crystal; symmetry; case; experimental value; functional; remark; result
Sr2BeO3; #64; -; -; r2SCAN+rVV10; -; net magnetic moment μ 0.00 μB/atom
CeCr2Al20; #227; -; volume = 16.54 Å³/atom (298 K, diffraction); r2SCAN; -; volume per atom 16.1 Å3/atom
CdAlAsSe; #160; -; -; LDA; -; enthalpy of formation -0.51 eV atom⁻¹
K2MgMoO2(AsO4)2; #1; -; -; r2SCAN; -; volume per atom 15.2 Å3/atom
ordered Mg0.25Cd0.75Te; #215; interstitial hydrogen atom; -; the study of a defect (r2SCAN+rVV10, against HSE06's band edges); -; ΔE_f of the defect at midgap under optimal growth conditions for its formation 2.07 eV
Sc4S; R-3m; -; -; r2SCAN+rVV10; -; volume per atom 22.6 Å3/atom
Rb2Bi4Se7; P21/m; neutral Se vacancy; -; r2SCAN+rVV10; -; ΔM_tot per vacancy 0.00 Bohr magnetons
Hf5Si3N; #193; -; -; r2SCAN+rVV10; -; "elongation of the crystal's equilibrium form 1; flatness of the equilibrium crystal shape 1.1; percentage of total facet area from the dominant form in the equilibrium morphology 45 %; surface energy weighted by Wulff facet area fractions 2.394 J/m^2; E_form (5 nm NP) -0.840 eV atom⁻¹; sphericity Ψ of the equilibrium particle shape 0.96"
anti-Ruddlesden-Popper Sr4Sb2O; -; -; -; r2SCAN; -; enthalpy of formation -1.82 eV atom⁻¹
Cu6MnWSe8; #216; -; -; r2SCAN+rVV10; -; volume per atom 21.2 Å3/atom
CeFeGe3; #107; -; -; r2SCAN; -; volume per atom 18.6 Å3/atom
V6CrGa; #139; -; -; r2SCAN; the magnetic order is undecided; "max. atomic moment 0.22 Bohr magnetons; magnetisation μ_0M 0.00 T; modulus of the electron spin polarization P(E_F) 0.00 %; min(E_non-FM) − E_FM -1 meV per magnetic atom"
LuBi7Sb8O32; C2; -; -; r2SCAN; -; volume per atom 13.0 Å3/atom
In2GeI8; #12; -; -; r2SCAN+rVV10; -; bulk modulus K 10 GPa
CaB6; Pm-3m; (211) surface; -; r2SCAN; -; surface energy 2.36 J/m^2
α-GeTe; -; neutral tellurium monovacancy; -; r2SCAN+rVV10; -; ΔM_tot per vacancy 0.00 Bohr magnetons